Calculated properties

Task: estimate the DFT-PBEsol result for tetragonal HfCo2Si (P4/mmm, no. 123).
Answer: DOS within ~0.2 eV of E_F 0.702 states/eV per atom, mean Fermi speed 2.917 10⁵ m/s, polycrystalline shear modulus in the Voigt-Reuss-Hill approximation 79.95 GPa, VRH Young's modulus 211.4 GPa, elastic stiffness coefficient c11 276.1 GPa and elastic stiffness coefficient c12 154.2 GPa

Experiment gives bulk GeS (Pnma) a smallest direct gap of 1.6 eV (single crystal, room-temperature absorption).
Task: estimate the LDA+SOC result for a 2D form of orthorhombic GeS (thickness of 2 layers).
Answer: calculated smallest valence-to-conduction band gap at the same k-point 1.373 eV

Q: What does DFT-PBEsol give for the (010) surface of Sb2SSeTe (P21/m) (8.1 Å film)?
A: The IP is 4.98 eV.

Q: What does DFT-PBEsol give for orthorhombic ZrSnHf4O12 (I222, no. 23)?
A: The formation enthalpy is -2.84 eV/atom.

Task: estimate the PBE+D3(BJ) result for monoclinic HfTi2ZrS8 (P2/m, no. 10).
Answer: length of lattice vector a 6.055 Å, b lattice parameter 3.499 Å and unit-cell parameter c 11.27 Å

Task: estimate the DFT-PBEsol result for the (0 1 0) monoclinic CoFe surface (P21/m, no. 11) (film 8.0 angstroms in thickness) (remark: doubtful: it includes the strain energy of another functional's geometry).
Answer: surface formation energy 2.92 J m⁻²

Q: What does vdW-DF give for trigonal NbWS3Se (P3m1, no. 156)?
A: The elastic stiffness coefficient c44 is 5.74 GPa.

Q: What does DFT-PBEsol give for orthorhombic Mg3ZnTeSe3 (Imma, no. 74)?
A: The conduction-band effective mass is 0.51 m₀.

Measurements on bulk RuTi (B2, Pm-3m) find a band gap of 0 eV (a metal, no gap).
Task: estimate the PBE+SOC result for the (1 1 0) B2 RuTi surface (Pm-3m, no. 221) (film 8.7 angstroms in thickness).
Answer: calculated energy band gap 0.00 eV

Experiment gives WP (Pnma) a volume of 14.39 Å³/atom (diffraction).
Task: estimate the PET-OMat-S (machine-learned potential) result for orthorhombic WP.
Answer: volume per atom 14.7 Å³/atom

Q: What does DFT-HSE06 give for a 2D form of CdTiCl6?
A: The E_vac − E_CBM is 5.31 eV.

Task: estimate the DFT-PBEsol result for NiAs-type FeTe.
Answer: formation enthalpy -0.01 eV/atom

Q: What does r²SCAN+D4 give for the (0 1 0) monoclinic GaAlAsP surface (Cm, no. 8) (film 11.8 angstroms in thickness)?
A: The calculated energy band gap is 1.37 eV.

Q: What does DFT-PBE give for a niobium dopant on a titanium site in orthorhombic ordered Hf0.5Ti0.5Si2 (F222, no. 22) (site fraction 1/6)?
A: The length of lattice vector a is 4.943 Å, the b lattice parameter is 8.470 Å, the unit-cell parameter c is 8.757 Å, the average distance from the dopant site to its 10 nearest neighbors is 2.769 Å and the relative change in volume per atom is 0.148 %.

Q: What does DFT-HSE06 give for the (1 1 0) tetragonal Ba2S3 surface (I41md, no. 109) (film 6.5 angstroms in thickness)?
A: The calculated smallest valence-to-conduction band gap at the same k-point is 2.707 eV.

Q: What does PET-OMAD-S (machine-learned potential) give for the (0 1 0) monoclinic Pt2AuAg surface (C2/m, no. 12) (film 7.0 angstroms in thickness)?
A: The surface formation energy is 1.72 J m⁻².

Q: What does PBE+D3(BJ) give for the (10-10) surface of InAl2 (P-3m1) (8.0 Å film) (remark: doubtful: it includes the strain energy of another functional's geometry)?
A: The surface formation energy is 0.77 J m⁻².

Q: What does SevenNet-l3i5 (machine-learned potential) give for orthorhombic RuNiSnSi (Pmn21, no. 31)?
A: The incompressibility is 148 GPa.

Q: What does DFT-r2SCAN give for a nitrogen dopant on an oxygen site (3-fold site) in ferroelectric orthorhombic ZrO2 (site fraction 1/16)?
A: The cell spin magnetic moment is 1 μB and the largest on-site spin moment is 0.649 μB.

Q: What does DFT-PBE give for the (0 0 1) cubic CoGe surface (film 6.8 angstroms in thickness) (remark: doubtful: it includes the strain energy of another functional's geometry)?
A: The surface formation energy is 1.32 J m⁻².

Task: estimate the DFT-PBEsol result for neutral interstitial cobalt in fcc Co (27 atoms per supercell).
Answer: DOS within ~0.4 eV of E_F 1.120 states/eV per atom, spin polarization near E_F -39.63 %, cell spin magnetic moment 42.72 μB and largest on-site spin moment 1.627 μB

Task: estimate the DFT-PBEsol result for Pb2SnSe2Te (Imm2).
Answer: volume per atom 29.2 Å³/atom

Task: estimate the DFT-PBE result for tetragonal MgCdPb2O4 (I4mm, no. 107).
Answer: calculated energy band gap 0.34 eV

Q: What does PET-OMat-S+D3(BJ) (machine-learned potential) give for the (11-20) trigonal Ga2AlSb3 surface (P3m1, no. 156) (film 6.6 angstroms in thickness)?
A: The surface formation energy is 0.71 J m⁻².